HISS gives Cs4Au4Se2TeS in Imm2 a calculated band gap of 2.8 eV.
mBJ predicts that Ge2BiSbS5 in Cm has a calculated band gap of 0.6 eV.
PBEsol+DMFT gives 3R-NbS2 in R3m (+0.5% biaxial strain in the (0001) plane) a calculated band gap of 0.0 eV. Experimentally, unstrained NbS2 (P63/mmc) has a band gap of 0 eV (a metal, no gap).
GW (G0W0@PBE) gives hydrogen bromide phase III in Cmc21 (pressure: 1.5 GPa) a calculated band gap of 7.1 eV.
rVV10+SOC gives AuCu I (uniaxial strain ∥ [110]: +2%, transverse dimensions constant) a calculated band gap of 0.0 eV.
DFT-HSE06 gives orthorhombic HfPb2GeO8 in Cmm2 a calculated band gap of 1.8 eV.
evGW0@r²SCAN gives tetragonal Ca2In2O5 in I-42m a calculated band gap of 2.8 eV.
HISS predicts that Hg3CdS4 in P-43m (on the lattice of Hg3ZnS4) has a calculated band gap of 1.3 eV.
DFT-HSE06 predicts that rhombohedral sodium lanthanum titanate (NaLaTi2O6) in R3 has a calculated band gap of 3.8 eV.
DFT (LDA) predicts that K2Mg2Si2O7 in P-31m (at 4.5 GPa) has a calculated band gap of 5.6 eV.
vdW-DF3-opt1 gives rhombohedral NaNCO in R-3 a calculated band gap of 4.9 eV.
r²SCAN0 gives cubic lithium nitride (Li3N) in Pm-3m a calculated band gap of 2.6 eV. In the lab, Li3N (P6/mmm) shows a band gap of 2.2 eV (300 K).
DFT-HSE06 gives RuSn2 in I4/mcm a calculated band gap of 0.0 eV.
DFT-PBEsol predicts that delafossite silver aluminum oxide in R-3m (remark: doubtful: it relaxed to a cell whose proportions differ from the given one's by over 8%) has a calculated band gap of 1.5 eV. Measurements on AgAlO2 (R-3m) find a band gap of 3.2 eV (3-layer polytype, powder, diffuse reflectance).
HISS+SOC gives rhombohedral Cd7S2Se2Te3 in R3m (fixed Hg7S2Se2Te3 cell) a calculated band gap of 0.8 eV.
MS2 predicts that tetragonal AlBAs2 in P-4m2 (under uniaxial strain of -0.8% in the [001] direction) has a calculated band gap of 1.1 eV.
DFT-HSE06 predicts that rhombohedral Pb4CdSTe4 in R-3m (pressure: 4 GPa) has a calculated band gap of 0.7 eV.
DFT (LDA) gives rhombohedral indium monosulfide (InS) in R3m (biaxially strained by -1.2% in the (0001) plane) a calculated band gap of 0.8 eV. Measurements on unstrained InS (orthorhombic, Pnnm) find a band gap of 2.11 eV (single crystal, 10 K, optical absorption).
WC predicts that tetragonal Li4Cu in I4/mmm has a calculated band gap of 0.0 eV.
DFT-PBEsol predicts that monoclinic lithium metagermanate (Li2GeO3) in Cc has a calculated band gap of 3.5 eV. In the lab, Li2GeO3 (Cmc21) shows an optical gap of 6.0 eV.
rVV10 predicts that rhombohedral Sr2CuZn in R3m (under uniaxial strain of +1.2% in the [11-20] direction) has a calculated band gap of 0.0 eV.
DFT-HSE06 predicts that tetragonal Ti2NiPtGe2 in P-4m2 has a calculated band gap of 0.6 eV.
DFT-HSE06 gives tetragonal ZnHfN2 in I41/amd a calculated band gap of 2.0 eV.
DFT-HSE06 predicts that tetragonal V3Mo5 in P4/mmm has a calculated band gap of 0.0 eV.
HISS gives trigonal Zr2PdAu3Al2 in P3m1 a calculated band gap of 0.0 eV.
GW (G0W0@r²SCAN) gives CaMg2Se3 in Immm a calculated band gap of 3.7 eV.
DFT (LDA) gives trigonal WVS3Te in P3m1 a calculated band gap of 0.0 eV.
DFT-HSE06 gives CsKNa2S2 in P4mm a calculated band gap of 3.3 eV.
DFT (LDA) gives W5MoN6 in P3m1 a calculated band gap of 0.0 eV.
DFT-r2SCAN gives trigonal Pd2Tl3 in P-3m1 a calculated band gap of 0.0 eV.
DFT-PBEsol predicts that ReO3-type tungsten(VI) oxide has a calculated band gap of 0.5 eV. As measured, WO3 (P21/c) has a band gap of 2.6 eV (n-type).
DD-RSH-CAM gives tetragonal Li2GeMoN4 in I-4 (biaxially strained by -1% in the (001) plane) a calculated band gap of 3.4 eV.